First-principles data

According to DFT (r2SCAN), Y₂Ni₃Si₅ (Ibam) has a cell volume per atom of 14.9 Å3/atom.
According to r2SCAN+U+rVV10, Ca₃Mo₂O₇ (Cc) has a 4-phonon to total scattering rate ratio τ_4ph⁻¹/τ_tot⁻¹ for heat-carrying modes (phonon BTE, r2SCAN+U, 300 K) of 4.0 % and a Λ_50 (r2SCAN+U phonon BTE, 300 K) of 41.8 nm.
At the DFT (r2SCAN) level, a (100)-oriented surface of LiGeBO₄ (I-4) shows a γ_surf of 1.67 J m-2.
At the DFT (r2SCAN) level, Mg₂WO₅ (Cmcm) shows a κ_lat along the a axis at 300 K from the phonon Boltzmann equation in r2SCAN of 5.42 W/(m K), a lattice thermal cond. κ_latt ∥ b (T = 300 K, r2SCAN, Boltzmann eq.) of 2.33 W/(m K), a κ_L,c(300 K) from DFT (r2SCAN) + phonon BTE of 2.70 W/(m K), a r2SCAN BTE mean free path Λ_50 at 50% thermal conductivity accumulation at 300 K of 8.4 nm, an isotropic average of the lattice thermal conductivity tensor at 300 K without isotopic disorder (phonon Boltzmann equation, r2SCAN meta-GGA) of 3.50 W/(m K) and a fractional four-phonon contribution to the inverse lifetime of heat-carrying phonons at 300 K from Boltzmann transport theory at the r2SCAN level of 18.0 %.
At the r2SCAN+rVV10 level, Rb₂Sn₂O₃ (I2₁3) shows a κ_lat along the a axis at 300 K from the phonon Boltzmann equation in r2SCAN of 1.35 W/(m K), a lattice thermal cond. κ_latt ∥ b (T = 300 K, r2SCAN, Boltzmann eq.) of 1.35 W/(m K), a κ_L,c(300 K) from DFT (r2SCAN) + phonon BTE of 1.35 W/(m K), a r2SCAN BTE mean free path Λ_50 at 50% thermal conductivity accumulation at 300 K of 25.8 nm, an isotropic average of the lattice thermal conductivity tensor at 300 K without isotopic disorder (phonon Boltzmann equation, r2SCAN meta-GGA) of 1.35 W/(m K) and a fractional four-phonon contribution to the inverse lifetime of heat-carrying phonons at 300 K from Boltzmann transport theory at the r2SCAN level of 12.9 %.
According to DFT (r2SCAN), chalcopyrite AgGaTe₂ has an electron-phonon coupling strength calculated with r2SCAN at a hole concentration of 0.1 per atom of 0.32, an Allen–Dynes log-average phonon frequency (0.1 holes/atom, r2SCAN) of 7.4 meV, a r2SCAN superconducting transition temperature from anisotropic theory with 0.1 holes per atom of 0.0 K and a r2SCAN-calculated critical temperature for superconductivity at a hole doping level of 0.1 per atom of 0.0 K.
At the DFT (r2SCAN) level, LaPd2Ge2 (I4/mmm) shows a cell volume per atom of 19.5 Å3/atom.
According to DFT (r2SCAN), a (101)-oriented surface of Y₄CN (Imma) has a γ_surf of 1.23 J m-2.
At the DFT (r2SCAN) level, a (011)-oriented surface of LiGeSbTe₃ (Imm2) shows a γ_surf of 0.24 J m-2.
According to DFT (r2SCAN), a (010)-oriented surface of LiMgIn (Cmcm) has a workfunction of 3.58 eV.
According to Meep, on r2SCAN with the gap of HSE06, Cu₂Ta₄O₁₁ (C2/c) has a flat-lens zone efficiency at λ = 633 nm of 48.4 %.
According to DFT (r2SCAN), Sc₃GaS (Pnma) has a density ρ of 3.96 g cm⁻³, a decomposition energy (negative if stable) of 24 meV per atom, a cohesive energy per atom of 4.73 eV atom⁻¹ and a Fermi-level density of states of 0.51 per eV per atom.
At the hybrid DFT (HSE06) level, Cd₂GeO₄ (R-3) shows a net magnetic moment μ of 0.00 μ_B/atom.
According to DFT (r2SCAN), orthorhombic CaHfO₃ (Pnma) has a high-frequency relative permittivity of 4.09, a frequency of the lowest Γ-point optical mode of 86 cm⁻¹, a highest zone-centre vibrational frequency including the LO shift of 794 cm⁻¹, a mean polar phonon frequency of 157 cm⁻¹ and a lowest principal static relative permittivity of 24.5.
At the Boltzmann equation in the hybrid HSE06 level, NiTiF6 (R-3) (remark: without scattering by spins) shows a κ_L,max/κ_L,min at 300 K (HSE06, BTE) of 1.21, a smallest eigenvalue of κ_lat (HSE06, phonon BTE, T = 300 K) of 3.13 W/(m K) and an average lattice thermal conductivity at 300 K (HSE06) of 3.35 W/(m K).
At the DFT (r2SCAN) level, Mg₂Cd₂Te₃Se (C2) shows an electronic contribution to the dielectric constant from r2SCAN of 5.85.
At the r2SCAN+rVV10 level, BaSi₇P₁₀ (P1) shows a formation energy per atom of -0.38 eV atom⁻¹.
At the strained cells' levels (r2SCAN, without spin-orbit coupling) level, Ag2BiO3 (Pnn2) shows a CBM deformation potential E_def of 5.5 eV.
According to r2SCAN+rVV10, Zr₃WN₆ (Ia-3) has a cell volume per atom of 12.4 Å3/atom.
At the DFT (r2SCAN) level, Fe3Si (Pm-3m) shows a bulk modulus of 169 GPa.
According to DFT (r2SCAN), a (010)-oriented surface of Li₂Ta₃N₅ (C2/m) has a workfunction of 2.71 eV.
According to r2SCAN+rVV10, MgSc4S7 (Cm) has a calculated E_g of 0.79 eV.
According to DFT (r2SCAN), a (101)-oriented surface of LaInO (P4/nmm) has a workfunction of 2.77 eV.
According to DFT (r2SCAN), a (110)-oriented surface of type-I clathrate Ba₄Si₂₃ (remark: perhaps lowered by a distortion) has a γ_surf of 0.50 J m-2.
According to Boltzmann equation in PET-MAD, on a structure that the potential relaxed and DFT didn't, SrI4 (P-1) (temperature: 300) has a ratio of coherences' conductivity κ_C to total lattice thermal conductivity at 300 K (Boltzmann equation, machine-learned force field) of 19.19 %, a 4ph share of the total scattering rate of heat-carrying phonons at 300 K (phonon BTE with an ML potential) of 11.0 %, a κ-weighted median phonon MFP (MLIP, BTE, 300 K) of 10.0 nm, a κ_L along a at 300 K (MLIP, BTE) of 0.51 W/(m K), a κ_L along b at 300 K (BTE, MLIP) of 0.40 W/(m K) and a lattice thermal conductivity along the c axis at 300 K (BTE, MLIP) of 0.33 W/(m K).
According to r2SCAN+rVV10, NaSn₄Te₅ (Immm) has a density ρ of 6.09 g cm⁻³, a decomposition energy (negative if stable) of -5 meV per atom, a cohesive energy per atom of 3.17 eV atom⁻¹ and a Fermi-level density of states of 0.38 per eV per atom.
At the DFT (r2SCAN) level, a (110)-oriented surface of γ′-TiCo₃ shows a γ_surf of 2.69 J m-2.
According to DFT (r2SCAN), Ba2YMn3O7 (Pmmm) has a density ρ of 6.00 g cm⁻³, a decomposition energy (negative if stable) of 15 meV per atom, a cohesive energy per atom of 5.59 eV atom⁻¹ and a Fermi-level density of states of 0.11 per eV per atom.
At the r2SCAN, from the optical spectrum level, Bi₁₂WO₂₀ (I23) shows a ħω_p (Drude) of 1.54 eV.
At the r2SCANh, of the electrons alone, at long wavelengths level, wolframite-type MgWO₄ (P2/c) shows a linear birefringence of 0.194 and an index of refraction (n) of 1.987. In experiments on it, the refractive index is 2.167 (at 1064 nm, greatest principal value, prisms).
At the HSE06, with r2SCAN's spin-orbit correction and a shift set by hand level, monoclinic Li₂SnO₃ (C2/c) (wavelength: 193, thickness: 2000, diameter: 50, bias: 3, gap: HSE06, bands: semilocal, hole mobility: 1, permittivity: 7.5, shift: 1) (remark: with an input set by hand) shows a calculated bandgap of the photodiode absorber of 6.10 eV.
According to DFT (r2SCAN), Cu₂HgSnTe₂S₂ (C2) has an electron-phonon coupling strength calculated with r2SCAN at a hole concentration of 0.05 per atom of 0.20, an Allen–Dynes log-average phonon frequency (0.05 holes/atom, r2SCAN) of 9.5 meV, a r2SCAN superconducting transition temperature from anisotropic theory with 0.05 holes per atom of 0.0 K and a r2SCAN-calculated critical temperature for superconductivity at a hole doping level of 0.05 per atom of 0.0 K.